How well do first-principles methods describe EuRh2 (Fd-3m)?

Lattice constant a
- lab: 7.522 Å (diffraction)
- calculated, DFT (PBEsol): 7.507 Å

Volume
- lab: 17.73 Å³/atom (diffraction)
- calculated, DFT (PBEsol): 17.63 Å³/atom
- calculated, MACE-MPA-0 (machine-learned potential): 18.71 Å³/atom
- calculated, BEEF-vdW: 19.01 Å³/atom
- calculated, DFT (r2SCAN): 18.22 Å³/atom